According to GGA-PBE, Cu2InScO4 (C2/m) (constrained to the Cu2InAlO4 lattice) (remark: doubtful) has a hole effective mass (harmonic mean over directions) of 4.188 m₀.
At the LDA level, 4Hc-tantalum diselenide (remark: doubtful: it includes the strain energy of another functional's geometry) shows a formation energy per atom of -0.80 eV per atom.
At the GFN1-xTB (tight binding) level, Mo3ReS8 (P-6m2) (remark: doubtful: it relaxed to a cell whose proportions differ from the given one's by over 8%) shows a wavenumber of the lowest-lying optical phonon at the Brillouin zone centre (negative if imaginary) of 11.40 cm-1.
At the GGA-PBE level, NaPb (P4/mmm) (remark: doubtful) shows a mean Fermi velocity ⟨v_F⟩ of 9.809 10⁵ m/s.
According to PET-OMat-S (machine-learned potential), La2RuAlO6 (P4/mmm) has a mean atomic volume of 11.8 Å³/atom.
At the PET-MAD-S 1.6 (machine-learned potential) level, Ta2WCN2 (Amm2) (+2.4% (100) biaxial strain) shows a mean atomic volume of 11.2 Å³/atom.
At the PBE+D3(BJ) level, Ga2AlPAs2 (C2) (remark: doubtful: it includes the strain energy of another functional's geometry) shows a formation energy per atom of -0.37 eV per atom.
According to GGA-PBE, Sn2Si4CGe5 (P3m1) has a near-Fermi-level density of states (DOS, window half-width ≈ 0.4 eV) of 0.139 states/eV per atom.
At the TPSS level, manganese telluride (MnTe) (Fm-3m) (FM state) shows a theoretical band gap of 0.00 eV. Experimentally, MnTe (NiAs type, P63/mmc) has a band gap of 1.3 eV.
According to GGA-PBE, tin (Sn) (Imma) has a mass per unit volume of 6.949 g/cc, a mean nearest-neighbour (NN) spacing of 3.075 Å, a unit-cell parameter a of 5.721 Å, a cell length b of 6.133 Å, a c-axis length of 3.234 Å and a mean Sn-site bond distance (CN = 6) of 3.163 Å. When Sn (β (white, body-centred tetragonal), I41/amd) is measured, the density is 7.29 g/cm³.
According to GGA-PBE, RuRhAl (I4mm) has a mean atomic volume of 13.8 Å³/atom.
According to GGA-PBE, PtNi (P-3m1) (remark: doubtful: it includes the strain energy of another functional's geometry) has a formation energy per atom of 0.06 eV per atom. As measured, PtNi (P4/mmm) has a formation enthalpy of -19 kJ/mol (298 K, calorimetry).
At the GW (G0W0@PBE) level, ScBiO2Te (I4mm) (-3% biaxial strain in the (110) plane) shows a theoretical band gap of 1.58 eV.
According to Stillinger-Weber (force field), Cd4HgS5 (R3m) has a wavenumber of the lowest-lying optical phonon at the Brillouin zone centre (negative if imaginary) of 44.42 cm-1.
At the vdW-DF-cx level, Sc3La (Fm-3m) shows a mean atomic volume of 26.3 Å³/atom.
At the rev-vdW-DF2 level, Ga3B3N4P2 (P3m1) (at 6 GPa) shows a unit-cell parameter a of 2.774 Å, a c-axis length of 19.52 Å, a mass per unit volume of 4.590 g/cc, a mean nearest-neighbour (NN) spacing of 1.870 Å, a smallest first-neighbour distance of nitrogen of 1.602 Å and a maximum first-shell bond length around nitrogen of 1.880 Å.